Compound; Symmetry; Case; Functional; Remark; Volume [Å³ per atom]; experiment
In2Ga3As2Sb3; R3m; +1% biaxial strain in the (10-10) plane; PET-OMAD-S (machine-learned potential); -; 29; -
CaTlInBr3Cl; Cm; -; LDA; doubtful: it relaxed to a cell whose proportions differ from the given one's by over 8%; 29; -
ZrSi3C4; Amm2; -; r2SCAN; -; 12; -
SnMoGe2; Pmc2_1; -; HSE06; -; 20; -
Ti3Nb; Amm2; -; r2SCAN; -; 17; -
ordered In1.5Ga0.5Sb; P-3m1; -; r2SCAN; -; 26; -
cesium hydrosulfide; P2_1/m; -; PBEsol; -; 29; -
wurtzite-derived zinc silicon nitride; -; -; MACE-MPA-0 (machine-learned potential); -; 11; -
Ca2Co3Pt; R-3m; -; HSE06; -; 18; -
CuHg2GaTeSe2S; P1; -; PBEsol; -; 25; -
Cs2KZrOH5; I4mm; -1% uniaxial strain along [100]; MACE-MPA-0 (machine-learned potential); -; 21; -
Lu2GeMoO8; I-4; -; PET-MAD-S 1.6 (machine-learned potential); -; 11; -
Zn4La; I4/mmm; -; r2SCAN; -; 19; Zn4La (Cmcm): volume 20.01 Å³/atom (296 K, diffraction)
HfZrZnIn; I4/mmm; at 15 GPa; HSE06; -; 18; -
CaMgAgAlS4; I-4; -; r²SCAN+D3(BJ); -; 23; -
antiperovskite Ca3NBi; Pm-3m; at 1 GPa; PET-OMAD-S (machine-learned potential); -; 22; Ca3NBi (Pm-3m) at ambient pressure: volume 23.36 Å³/atom (diffraction)
BeCdGeS4; I-4; -; r2SCAN; -; 21; -
HfAuAl; F-43m; -; rSCAN; -; 20; -
Zr3S3SeTe2; Cm; -; rVV10; -; 27; -
Cs2NaScH6; Fm-3m; -; LDA; -; 16; -
LiLuNiSn; F-43m; -; LDA; -; 16; -
Mg3Sc4Ta; P4/mmm; -; r²SCAN+rVV10+SOC; -; 22; -
Ti2FeIr2CuGa2; P-4m2; -; HSE06; -; 14; -
ordered Cs0.5Na0.5I; P4/nmm; -; optB86b-vdW; -; 46; -